1. AlRbPH (P6₃mc, #186): DFT-PBEsol elastic stiffness constant C33 56.98 GPa, elastic stiffness constant C44 25.57 GPa, νH 0.237, longitudinal sound velocity vl (polycrystalline) 5.189 km/s, vt (polycrystal) 3.048 km/s, elastic-constant Debye temperature TD 362.6 K
2. Hf₂P₃ (Cmcm, #63): MS-PBEl density of states N(E) averaged over approximately EF ± 0.2 eV 0.395 states/eV per atom
3. ZnCd₂Se₃ (P3m1, #156): Stillinger-Weber (force field) bulk modulus 58 GPa
4. Pt₅Nb₃ (P4/mmm, #123): DFT-PBEsol elastic stiffness constant C33 416.4 GPa, elastic stiffness constant C44 134.4 GPa, νH 0.304, longitudinal sound velocity vl (polycrystalline) 4.956 km/s, vt (polycrystal) 2.629 km/s, elastic-constant Debye temperature TD 349.6 K
5. SnS₂ (P-6m2, #187): r2SCAN+D3(BJ) optical absorption threshold at 10 per micron 2.025 eV, R(589 nm) 29.65 %, refractive index n (λ = 589 nm) 3.276, refractive index n (λ = 193 nm) 2.552, k at 193 nm 2.325 [measured: SnS2 (CdI2 type, P-3m1): refractive index 2.72 (single crystal, at 2100 nm, in the basal plane, 300 K, reflectivity)]
6. GaAl₂Sc₂N₅ (R-3m, #166): DFT-HSE06 elastic stiffness constant C33 543.1 GPa, elastic stiffness constant C44 131.2 GPa, νH 0.240, longitudinal sound velocity vl (polycrystalline) 9.588 km/s, vt (polycrystal) 5.608 km/s, elastic-constant Debye temperature TD 869.0 K
7. PbCsI₃ (Cmcm, #63): DFT-PBEsol vt (polycrystal) 1.090 km/s, elastic-constant Debye temperature TD 102.6 K
8. WMo2TaO8 (P2/m), +1.12% shear strain between [100] and [001]: OFR2 calculated VBM–CBM gap 0.0 eV
9. Zn₂WTi₅ (I4/mmm, #139): DFT-r2SCAN atomic volume 16 A^3/atom
10. Zn₂Ba₂PAsO (Cm, #8): SevenNet-0+D3(BJ) (machine-learned potential) lowest optical phonon frequency at Γ (imaginary shown as negative) -99.07 cm-1
11. SnCo₂Ti (P4/mmm, #123), under biaxial strain of -0.5% in the (001) plane: DFT-r2SCAN length of lattice vector a 3.082 Å, unit cell dimension c 5.965 Å, theoretical density 8.336 g cm⁻³, average nearest-neighbor distance 2.609 Å, min. Ti–1NN distance 2.576 Å, d_max from Ti to its first coordination shell 2.576 Å [measured: unstrained SnCo2Ti (AlCu2Mn type, Fm-3m): density 8.49 g/cm³ (X-ray density)]
12. Ca₂TlKBr₆ (R3, #146), fixed KTlPb₂Br₆ cell: DFT-PBEsol (remark: doubtful) hole effective mass (harmonic mean over directions) 8.467 m₀
13. Hf2Pd3Au4 (C2/m), +0.8% uniaxial strain along [010]: DFT-PBEsol calculated VBM–CBM gap 0.0 eV
14. Zn₂BaAs₂ (P-3m1, #164), under biaxial strain of -2% in the (0001) plane: DFT-r2SCAN length of lattice vector a 4.197 Å, unit cell dimension c 7.674 Å, theoretical density 5.929 g cm⁻³, average nearest-neighbor distance 2.672 Å, min. Zn–1NN distance 2.524 Å, d_max from Zn to its first coordination shell 2.600 Å
15. RuMo₅ (P4/mmm, #123): DFT-r2SCAN density of states N(E) averaged over approximately EF ± 0.2 eV 0.975 states/eV per atom
16. C4H6N4O3Se2 (P-1): r2SCAN+D4 electron band mass 2.82 m₀
17. InN, under biaxial strain of +0.75% in the (0001) plane: DFT (LDA) (remark: without LO-TO splitting) highest Γ-point phonon frequency 574 cm-1 [measured: InN (F-43m): highest zone-centre phonon 457 cm⁻¹ (film, Raman scattering)]
18. SnO₂ (Pbca, #61): DFT-PBEsol formation energy -1.7 eV per atom [measured: SnO2 (rutile, P42/mnm): formation enthalpy -138.8 kcal/mol]
19. Mg₄CdSe₃Te₂ (Cm, #8): MACE-MPA-0 (machine-learned potential) atomic volume 30 A^3/atom
20. Pd₅Fe₃ (P4/mmm, #123): MS0 net magnetization 1.4 μB per atom
21. Al₅Ni₂RhCo₂ (P4mm, #99): SevenNet-l3i5 (machine-learned potential) lowest optical phonon frequency at Γ (imaginary shown as negative) 71.02 cm-1
22. GaAlMo₄W₂ (P1, #1): SevenNet-0 (machine-learned potential) Voigt–Reuss–Hill shear modulus 87.97 GPa, E_Hill 236.6 GPa, Γ-point frequency of the computational cell's topmost phonon branch 316.4 cm-1, relative energy vs. Pmmm ordering -2.026 meV/atom, νH 0.345, longitudinal sound velocity vl (polycrystalline) 5.719 km/s
23. Ta₂HfSi₂C₅ (R3m, #160): DFT-PBEsol atomic volume 13 A^3/atom
24. Ni₅Fe₂Cr (I4/mmm, #139), -3% (001) biaxial strain, out-of-plane dimension fixed: SCAN+rVV10 net magnetization 1.3 μB per atom
25. AuSc₂ (I4/mmm, #139): PET-OMat-S (machine-learned potential) bulk modulus 70 GPa
26. RhW₄MoTa₆ (Imm2, #44): SevenNet-l3i5 (machine-learned potential) bulk modulus 242 GPa
27. AlSe (Fm-3m): DFT (LDA) density of states N(E) averaged over approximately EF ± 0.2 eV 0.440 states/eV per atom, mean carrier speed at the Fermi energy 8.734 10⁵ m/s
28. VMgSbO₆ (Cm, #8): DFT-HSE06 atomic volume 12 A^3/atom
29. β-PbO (Pbcm, #57): rev-vdW-DF2 Voigt–Reuss–Hill shear modulus 10.23 GPa, E_Hill 27.06 GPa, νH 0.322
30. Zr4Pt7Ge6 (Im-3m): DFT-r2SCAN length of lattice vector a 8.316 Å, theoretical density 12.51 g cm⁻³, average nearest-neighbor distance 2.678 Å, min. Zr–1NN distance 2.940 Å, d_max from Zr to its first coordination shell 2.985 Å
31. RuSmGe (P4/nmm, #129), fixed SmFeGe cell: N12 net magnetization 2.0 μB per atom
32. V₂Ru₂CN₃ (Cmmm, #65): DFT-r2SCAN atomic volume 9 A^3/atom